Simulation summary

CoNi$_{2}$Sn$_{3}$ [#164], constrained to the CoNi$_{2}$Al$_{3}$ lattice by r²SCAN -> bulk modulus K 458 GPa
Ac$_{2}$SeTeH$_{2}$ [#164] by HSE -> bulk modulus K 63 GPa
TaIr$_{2}$Co [#40] by r²SCAN -> bulk modulus K 321 GPa
Cs$_{2}$TlAlCl$_{6}$ [#123] by PET-OMAD-S (machine-learned potential) -> bulk modulus K 20 GPa
Ta4Ru [I4/m] by GGA-PBEsol -> bulk modulus K 235 GPa
MgNi$_{2}$Al [#194] by HSE -> bulk modulus K 101 GPa
WCoGe [Pnma] by PET-OMat-S (machine-learned potential) -> bulk modulus K 230 GPa
PbTaO$_{3}$ [#221] by SevenNet-0 (machine-learned potential) -> bulk modulus K 182 GPa
FePd$_{3}$ [#139] by DFT-LDA -> bulk modulus K 221 GPa [experiment: FePd3 (atomically ordered cubic (Cu3Au type), Pm-3m): bulk modulus = 188 GPa (single crystal, high-pressure single-crystal neutron diffraction)]
SnH$_{3}$BrClF [#62] by HSE06+D3(BJ) -> bulk modulus K 4 GPa
InGeSb [#8] by GGA-PBEsol -> bulk modulus K 57 GPa
Zr$_{6}$FeSb$_{2}$ [#189] by MACE-MPA-0 (machine-learned potential) -> bulk modulus K 113 GPa
V$_{6}$PtAl [#200] by GGA-PBEsol -> bulk modulus K 209 GPa
VIrCoNi [Pmmm] by GGA-PBEsol -> bulk modulus K 281 GPa
MgZrPd [#189] by HSE -> bulk modulus K 108 GPa
Y$_{2}$Pt$_{5}$Si$_{2}$ [#123] by HSE -> bulk modulus K 167 GPa
Ge2Sn4Se5Te [P3m1] by PET-OMAD-S (machine-learned potential) -> bulk modulus K 41 GPa
ZnY$_{2}$GeN$_{4}$ [#121] by PET-OMat-S (machine-learned potential) -> bulk modulus K 112 GPa
Co$_{4}$Cu$_{3}$ [#139] by r²SCAN -> bulk modulus K 181 GPa
LiLuNiPb [#216] by PET-OMat-S (machine-learned potential) -> bulk modulus K 78 GPa
SrAg$_{2}$S$_{2}$ [#139] by PET-OMAD-S (machine-learned potential) -> bulk modulus K 69 GPa
In8As7Sb [I-42m] by MACE-MPA-0 (machine-learned potential) -> bulk modulus K 49 GPa
TiSnSe [#129] by PET-OMAD-S (machine-learned potential) -> bulk modulus K 96 GPa
Ca$_{4}$MgIn$_{3}$ [#166] by r²SCAN -> bulk modulus K 35 GPa